Task: estimate the r²SCAN result for Hg₆ScZr (P6̄m2, hexagonal).
Answer: lattice constant a 6.380 Å, lattice constant c 4.842 Å, density 13.04 g/cm³, mean distance to the nearest neighbour 3.023 Å and mean distance from Hg to its 12 nearest neighbours 3.119 Å

Task: estimate the GGA-PBE result for TlCu₂Te₂ (I4/mmm, tetragonal) (remark: doubtful: it includes the strain energy of another functional's geometry).
Answer: formation energy -0.10 eV per atom
Experimentally, TlCu2Te2 (I4/mmm) has a formation enthalpy of -92 kJ/mol (298 K, EMF).

Task: estimate the LDA result for the (001) surface of rock-salt ScN (Fm-3m) (18.0 Å film).
Answer: work function 3.89 eV

Q: What does GLLB-SC give for Zn₅CdS₃Se₃ (Cm, monoclinic)?
A: The mean electron effective mass is 0.16 electron masses.

Task: estimate the MACE-MPA-0 (machine-learned potential) result for neutral Ca on the Sr site in CaSr₂O₃ (P3̄m1, trigonal) (-2.4% biaxial strain in the (0001) plane (cubic {111}), 24-atom supercell, referenced to the pure elements).
Answer: formation energy -0.46 eV

Q: What does GGA-PBEsol give for a Li atom occupying a Cu lattice site in CuAl₂ (P3̄m1, trigonal) (+2% equibiaxial strain in (0001) ∥ cubic {111}, replacing 1 in every 9)?
A: The density of states within about 0.4 eV of the Fermi level is 0.310 states/eV per atom.

Task: estimate the r²SCAN result for the (10-10) surface of InGaN2 (R-3m) (5.5 Å film).
Answer: theoretical band gap 0.00 eV
In experiments on In0.5Ga0.5N (alloy, wurtzite, P63mc), the band gap is 1.75 eV (film, 295 K, optical absorption).

Task: estimate the GGA-PBEsol result for zinc blende cadmium(II) oxide(110) (9.0 Å thick film).
Answer: mean distance to the nearest neighbour 2.141 Å, distance between the film's outermost nuclei 7.213 Å and shortest distance between two atoms 2.075 Å